DFT results

- Cu2CaSb2 (space group P-3m1): PBE atomic volume 23.9 Å³/atom
- rock-salt BaS (space group Fm-3m), +2% biaxial strain in the (001) plane, other dimensions held: PBEsol (remark: doubtful) CBM effective mass 0.43 m0
- AlB2-type MgB2 (space group P6/mmm): r2SCAN (ρλ)_ab 8.599 10⁻¹⁶ Ω m², ρλ along the c-axis 11.09 10⁻¹⁶ Ω m²
- BN (space group P-6m2): revPBE+D3(BJ) atomic volume 5.7 Å³/atom; vs measured: BN (F-43m): volume = 5.91 Å³/atom (diffraction)
- B2NP (space group I-42d), +1.5% biaxial strain in the (110) plane: GFN1-xTB (tight binding) atomic volume 8.9 Å³/atom
- β-cristobalite SiO2 (space group I-42d): non-SCC DFTB (tight binding) energy relative to the P3121 phase 1.14 meV atom⁻¹
- Zn2STe (space group R3m), -1.5% uniaxial strain along [0001]: PBEsol bulk modulus B 63 GPa
- PdK2C2 (space group P-3m1), +0.5% uniaxial strain along [0001]: PET-OMAD-S (machine-learned potential) ΔE vs. the undeformed cell 0.473 meV atom⁻¹, tension-positive uniaxial stress 1.279 GPa
- HfNb2N3 (space group I4/mmm): r2SCAN density of electronic states g(E) within roughly 0.2 eV on either side of the Fermi level 0.314 states/eV per atom, ħω_p (directional average) 7.408 eV, in-plane Drude plasma frequency 9.030 eV, c-axis Drude plasma frequency 1.252 eV, ⟨ρλ⟩ (orientational average) 8.308 10⁻¹⁶ Ω m², (ρλ)_ab 5.598 10⁻¹⁶ Ω m²
- layered LiRhO2 (space group R-3m), -3% biaxial strain in the (0001) plane: PBEsol Hill shear modulus 53.62 GPa, Hill Young's modulus EH 143.6 GPa, C11 268.6 GPa, C12 142.7 GPa, C13 94.29 GPa
- rock-salt LiBr (space group Fm-3m): PBEsol Hill shear modulus 19.15 GPa, Hill Young's modulus EH 47.09 GPa, C11 53.15 GPa, C12 16.94 GPa, C44 19.88 GPa; vs measured: shear modulus = 15.02 GPa (NaCl structure, polycrystal, 298 K, Voigt-Reuss-Hill average of single-crystal constants, from single-crystal elastic constants), Young's modulus = 37.67 GPa (NaCl structure, polycrystal, 298 K, Voigt-Reuss-Hill average of single-crystal constants, from single-crystal elastic constants), C11 = 39.4 GPa (300 K), C12 = 18.7 GPa (300 K), C44 = 19.3 GPa (rocksalt)
- AlB2-type TaB2 (space group P6/mmm): PBEsol E_f -0.70 eV atom⁻¹; vs measured: formation enthalpy = -209.3 kJ/mol (298 K)
- V2HfB6 (space group R-3m): PBEsol atomic volume 8.4 Å³/atom
- 4H-Ag (space group P6_3/mmc), started as P63/mmc: PBE atomic volume 17.8 Å³/atom; vs measured: volume = 18.04 Å³/atom (diffraction)
- zinc-blende BP: PBEsol directionally averaged hole effective mass (harmonic mean) 0.275 m0
- ZnCdSe2 (space group R3m), on the lattice of MgZnSe2: PBE lowest zone-center optical phonon frequency (negative if imaginary) 37.82 cm-1
- ZnCdBeTe3 (space group P3m1): PBEsol directionally averaged hole effective mass (harmonic mean) 0.251 m0, Hill shear modulus 21.93 GPa, Hill Young's modulus EH 57.20 GPa, C11 78.08 GPa, C12 31.62 GPa
- Ru3Ta2Ti (space group P4/mmm): r2SCAN theoretical electronic band gap 0.00 eV
- loellingite FeAs2, at 5 GPa: PET-OMAD-S (machine-learned potential) atomic volume 14.3 Å³/atom; vs measured: FeAs2 (Pnnm) at ambient pressure: volume = 15.23 Å³/atom (diffraction)
- CdCN2 (space group R-3m), at 5 GPa: HSE06@PBE theoretical smallest valence-to-conduction band gap at the same k-point 3.754 eV
- Cd2SrSb2 (space group P-3m1): PBEsol Hill shear modulus 18.19 GPa, Hill Young's modulus EH 47.74 GPa, C11 80.33 GPa, C12 29.13 GPa, C13 25.53 GPa, C33 63.86 GPa
- CaC2-type LaC2: PBEsol lattice parameter a 3.890 Å, lattice parameter c 6.528 Å, density ρ 5.476 g/cm^3, mean nearest-neighbour (NN) spacing 1.736 Å; vs measured: a = 3.935, c = 6.571 Å (α, tetragonal CaC2 type), density = 5.35 g/cm³ (293 K)
- CaF2 (space group Fm-3m), -1% biaxial strain in the (111) plane: PET-OMat-S (machine-learned potential) ΔE vs. the undeformed cell 1.071 meV atom⁻¹, mean in-plane normal stress in the tension-positive convention -1.236 GPa
- HfSiC2 (space group P3m1), +0.8% biaxial strain in the (0001) plane: PBEsol bulk modulus B 165 GPa